Benchmark for K2Si4O9 (P63/m)

### Lattice constant a
| source | value | notes |
|---|---|---|
| rev-vdW-DF2 | 6.629 Å | calculated |
| hybrid DFT (HSE06) | 6.634 Å | calculated |
| revPBE | 6.784 Å | calculated |
| DFT (LDA) | 6.517 Å | calculated |
| DFT-PBE | 6.702 Å | calculated |
| vdW-DF3-opt2 | 6.613 Å | calculated |
| MS2 | 6.61 Å | calculated |
| DFT (r2SCAN) | 6.614 Å | calculated |
| HSE06+D3 | 6.554 Å | calculated |
| vdW-DF-cx | 6.621 Å | calculated |
| DFT-PBEsol | 6.614 Å | calculated |
| AM05 | 6.652 Å | calculated |
| PBE0 | 6.636 Å | calculated |
| rVV10 | 6.655 Å | calculated |
| lab | 6.612 Å | high-pressure phase K2SiSi3O9 |

### Volume
| source | value | notes |
|---|---|---|
| DFT (LDA) | 11.63 Å³/atom | calculated |
| r²SCAN+rVV10 | 11.9 Å³/atom | calculated |
| AM05 | 12.25 Å³/atom | calculated |
| PBE0 | 12.12 Å³/atom | calculated |
| r²SCAN+D3 | 11.89 Å³/atom | calculated |
| hybrid DFT (HSE06) | 12.13 Å³/atom | calculated |
| r²SCAN+D4 | 11.94 Å³/atom | calculated |
| DFT-PBEsol | 12.08 Å³/atom | calculated |
| DFT (r2SCAN) | 12.04 Å³/atom | calculated |
| MACE-MPA-0 (a learned potential that was trained on PBE), at its own relaxed structure and not DFT's | 12.45 Å³/atom | calculated |
| LAK | 12.03 Å³/atom | calculated |
| B3LYP | 12.37 Å³/atom | calculated |
| optB88-vdW | 12.19 Å³/atom | calculated |
| BEEF-vdW | 12.53 Å³/atom | calculated |
| lab | 12.00 Å³/atom | diffraction |

### Lattice constant c
| source | value | notes |
|---|---|---|
| LAK | 9.527 Å | calculated |
| DFT (LDA) | 9.486 Å | calculated |
| vdW-DF2 | 9.689 Å | calculated |
| hybrid DFT (HSE06) | 9.534 Å | calculated |
| revTPSS | 9.593 Å | calculated |
| vdW-DF3-opt2 | 9.582 Å | calculated |
| revPBE+D3 | 9.596 Å | calculated |
| BEEF-vdW | 9.626 Å | calculated |
| revPBE | 9.683 Å | calculated |
| DFT (r2SCAN) | 9.531 Å | calculated |
| HSE06+D3 | 9.488 Å | calculated |
| RPBE | 9.699 Å | calculated |
| DFT-PBE | 9.631 Å | calculated |
| PBE0 | 9.534 Å | calculated |
| lab | 9.51 Å | diffraction |